Compound & measured & Functional & Isotropic shear modulus [GPa] & Isotropic Young's modulus [GPa] & Isotropic Poisson's ratio & Elastic constant C11 [GPa] & Elastic constant C12 [GPa] & Elastic constant C13 [GPa] \\
\hline
alpha-Ca & shear modulus = 7.9 GPa (α (A1), 298 K), Young's modulus = 21 GPa (fcc), Poisson's ratio = 0.31 (fcc, polycrystal, derived from measured elastic moduli), C11 = 27.8 GPa (inelastic neutron scattering), C12 = 16 GPa (single crystal) & LAK & 10.0 & 25.6 & 0.275 & 23.9 & 16.5 & 16.5 \\
Nb$_2$CAs MAX phase & - & SCAN & 129 & 324 & 0.251 & 348 & 117 & 164 \\
Cr$_2$GeC MAX phase & shear modulus = 80 GPa (ultrasound), Young's modulus = 200 GPa (polycrystal), Poisson's ratio = 0.29 (ultrasound) & HSEsol & 102 & 248 & 0.221 & 298 & 116 & 67.0 \\
AlTi$_3$C$_2$ MAX phase & shear modulus = 124 GPa, Young's modulus = 297.5 GPa (295 K, pulse-echo ultrasound), Poisson's ratio = 0.2 (295 K, pulse-echo ultrasound) & r2SCAN0 & 156 & 365 & 0.172 & 427 & 83.8 & 75.0 \\